[r²SCANh] rock-salt calcium monosulfide (Fm-3m) (remark: of the electrons alone, at long wavelengths): optical index n = 2.10, Δn = 0.000
[revPBE] orthorhombic diantimony triselenide (remark: it relaxed far from the starting structure; of the electrons alone, at long wavelengths): optical index n = 2.97, Δn = 1.81; vs experiment: refractive index = 4.05 (at 1550 nm, crystalline state, ellipsometry)
[G0W0@r²SCAN, plus r²SCAN's shift by spin-orbit coupling] mercury indium selenide (I-4), r2SCAN+rVV10 optimized structure: calculated minimum direct energy gap = 1.52 eV; vs experiment: band gap = 1.45 eV
[BEEF-vdW] LuIr2 (Fd-3m): lattice parameter along the a axis = 7.539 Å; vs experiment: a = 7.453 Å (diffraction)
[optB88-vdW] MoI2 (Cmce): calculated minimum direct energy gap = 1.59 eV
[PBE] K2EuSiSe5 (P21/c): m_spin(Eu) = 6.75 μB
[r²SCAN+rVV10] NaLiHSiB3O8 (P21/c): ΔE_f = -2.54 eV/atom
[G0W0@r²SCAN] Li2In2GeSe6 (Cc), r2SCAN+rVV10 optimized structure: calculated E_gap = 2.75 eV; vs experiment: band gap = 2.3 eV